At the GGA-PBEsol level, Sc substituting for Ti (site 1 of 3) in Ti5Ta3C4 (space group R3m) (1 in 20) (remark: doubtful) shows a substitution energy of 0.45 eV.

At the DFT-LDA level, the (101) face of tetragonal Hg₂SiS₄ (space group I4̄2m) (slab thickness = 5.0 Å) shows a theoretical band gap of 2.01 eV.

At the vdW-DF2 level, monoclinic ordered HfS₀.₂Se₁.₆Te₀.₂ (space group Cm) (remark: doubtful: it includes the strain energy of another functional's geometry) shows an energy of formation of -1.28 eV per atom.

According to r²SCAN, a neutral Se vacancy (site 4 of 4) in NaCr5Se8 (space group C2/m) (28-atom cell) has a mean outward shift of the defect site's first shell of neighbours of 0.151 Å.

At the BEEF-vdW level, a neutral O interstitial (Oᵢ) in cubic InPtTi₆ (space group Pm3̄) (32-site supercell, all Δμ = 0 relative to the elemental phases) (remark: doubtful: it includes the strain energy of another functional's geometry) shows a defect formation energy of -3.86 eV.

According to r²SCAN, a Li-on-Ni substitution (Li_Ni) (site 1 of 2) in tetragonal AuNi₃ (space group I4/mmm) (6.67% Li substitution) (remark: doubtful: the k-mesh, or the interpolation on it, may be too coarse) has a net spin moment of the cell of 8.739 μB.

According to PET-OMAD-S (machine-learned potential), triclinic Al₉Pt₃Ir₃W₈Mo (space group P1) has a volume of 14.9 Å³ per atom.

At the mBEEF level, an Au-on-Cd substitution (Au_Cd) in trigonal Cd₂RaSb₂ (space group P3̄m1) (substituted fraction x = 1/12) (remark: doubtful: it includes the strain energy of another functional's geometry) shows a substitution energy of 0.29 eV.

According to r²SCAN, orthorhombic ordered Ba₃Hf₁.₅Zr₀.₅O₇ (space group Amm2) has a mean distance from Zr to its 6 nearest neighbours of 2.103 Å.

At the r²SCAN+rVV10 level, tetragonal NiPt₄Co (space group P4/mmm) shows a density of states within about 0.2 eV of the Fermi level of 0.816 states/eV per atom, a spin polarisation near the Fermi level of -57.00 % and a largest spin moment on one atom of 2.252 μB.

At the optB88-vdW level, Te substituting for Se (site 8 of 8) in TaW2MoSe8 (space group Cm) (12.5% Te) shows a density of states within about 0.4 eV of the Fermi level of 0.276 states/eV per atom.

According to r²SCAN, the (001) face of orthorhombic GaKH₂ (space group Cmcm) (slab thickness = 4.5 Å) has a distance between the film's outermost nuclei of 2.428 Å and a shortest distance between two atoms of 1.608 Å.

At the HSE level, a neutral H interstitial (Hᵢ) in hexagonal ZrY₂Mg₆ (space group P6/mmm) (cell size N_atoms = 27) shows a density of states within about 0.4 eV of the Fermi level of 0.625 states/eV per atom.

At the GGA-PBEsol level, a N-on-O substitution (N_O) (site 2 of 2) in a sheet of molybdenum dichloride dioxide (25% N substitution) shows a net spin moment of the cell of 1 μB and a largest spin moment on one atom of 0.369 μB.

According to HSE, Sn substituting for Si (site 2 of 3) in Y2RuIr3Si4 (space group P-4m2) (1 in 16) has a density of states within about 0.4 eV of the Fermi level of 0.381 states/eV per atom.

At the HSE level, the (10-10) surface of Ti2Co3Si (space group P63/mmc) (4.1 Å film) (remark: doubtful: it includes the strain energy of another functional's geometry) shows a surface energy of 2.82 J/m².

At the DFT-LDA level, a neutral Cu-on-Mg antisite defect (Cu_Mg) in tetragonal Zn₄Cu₃La₂Mg (space group P4̄m2) (40-site supercell, all Δμ = 0 relative to the elemental phases) (remark: doubtful: it includes the strain energy of another functional's geometry) shows a defect formation energy of 0.42 eV.

At the PET-OMat-S (machine-learned potential) level, a neutral Sc vacancy defect (Vac_Sc) (3-fold site) in orthorhombic SnNi₂Sc₅ (space group Fmmm) (32-site supercell, all Δμ = 0 relative to the elemental phases) shows a defect formation energy of 2.06 eV.

At the HSE level, the neutral O self-interstitial (Oᵢ) in tetragonal MoRh₂O₆ (space group P4₂/mnm) (cell size N_atoms = 36) shows a density of states within about 0.4 eV of the Fermi level of 0.029 states/eV per atom.

According to HISS, a (10-10) film of Nb4V2C3 (about 9 Å thick ({11-20} on the underlying hexagonal axes), with Ta for the outermost Nb) has a theoretical band gap of 0.00 eV.

At the SCAN+rVV10 level, Zr2SnTiTe8 (space group C2/m) shows a density of states within about 0.4 eV of the Fermi level of 0.388 states/eV per atom.

At the SevenNet-0+D3(BJ) (machine-learned potential) level, a neutral O vacancy (site 2 of 2) in CaAgAsO4 (space group Cmcm) (28-atom cell, from the pure elements) shows a defect formation energy of 2.94 eV.

At the DFT-LDA level, a (001) film of TaPd2 (about 12 Å thick, with Ni for the outermost Pd) shows a density of states within about 0.2 eV of the Fermi level of 0.788 states/eV per atom.

At the OFR2 level, hexagonal Ir₃Mo (space group P6₃/mmc) shows a volume of 14.3 Å³ per atom. In experiments on it, the volume is 14.29 Å³/atom (diffraction).